* zinc-blende ZnS, at 3 GPa: PBEsol (remark: without LO-TO splitting) highest zone-center phonon 297 cm-1 [expt.: ZnS (F-43m) at ambient pressure: highest zone-centre phonon = 277 cm⁻¹ (Raman scattering at room temperature)]
* BeCdSSe (P3m1), -3.6% biaxial strain in the (0001) plane: PBEsol strain normal to the (0001) plane 1.906 %
* Cd2SSe (P-4m2), +2% uniaxial strain along [001], other dimensions held: rev-vdW-DF2 hole mass (harmonic mean over directions) 0.169 m_e, energy relative to the unstrained cell 2.125 meV/atom, uniaxial stress, positive in tension 1.219 GPa
* TaWTi2 (F-43m): PBEsol longitudinal speed of sound in a polycrystal 4.607 km/s, transverse speed of sound in a polycrystal 2.061 km/s, elastic Debye temperature 272.8 K
* wurtzite GaN (P63mc), -3% uniaxial strain along [0001], other dimensions held: AM05 energy relative to the unstrained cell 12.17 meV/atom, uniaxial stress, positive in tension -11.71 GPa
* B4P3N (Cm): PBEsol (remark: doubtful: the gap is so narrow that the bands may be inverted) electron effective mass 0.55 m_e
* LuScInN3 (I4mm): PBEsol elastic constant C13 116.2 GPa, elastic constant C33 327.5 GPa, elastic constant C44 127.8 GPa, Poisson's ratio (Hill average) 0.227, longitudinal speed of sound in a polycrystal 6.497 km/s, transverse speed of sound in a polycrystal 3.862 km/s
* zinc-blende ZnO, at 3 GPa: PBEsol lattice constant a 4.521 Å, density 5.848 g/cm³, mean distance to the nearest neighbour 1.958 Å, shortest distance from Zn to its first shell of neighbours 1.958 Å, longest distance from Zn to its first shell of neighbours 1.958 Å, change in volume -1.925 % [expt.: ZnO (P63mc) at ambient pressure: density = 5.61 g/cm³ (bulk); ZnO (zinc blende, F-43m) at ambient pressure: a = 4.463 Å]
* Zn2SeTe (P-4m2), at 2 GPa: PBEsol lattice constant a 4.104 Å, lattice constant c 5.773 Å, density 5.761 g/cm³, mean distance to the nearest neighbour 2.479 Å, shortest distance from Zn to its first shell of neighbours 2.448 Å, longest distance from Zn to its first shell of neighbours 2.573 Å
* AlSb, -1.5% uniaxial strain along [001]: PBE energy relative to the unstrained cell 1.185 meV/atom, uniaxial stress, positive in tension -0.819 GPa
* HfZrCN (P3m1): r²SCAN volume 12 Å³/atom
* PtCuAl (P3m1): PBEsol (remark: without LO-TO splitting) highest zone-center phonon 350 cm-1
* HfVMoC2 (R3m): r²SCAN (remark: without LO-TO splitting) highest zone-center phonon 668 cm-1
* matlockite-type BaFCl (P4/nmm): GLLB-SC hole mass (harmonic mean over directions) 2.147 m_e
* GaAl3Sb4 (I-42m): PBEsol theoretical band gap 0.8 eV
* HfSnS4 (I-4): PBEsol long-wavelength refractive index (mean over directions) 2.411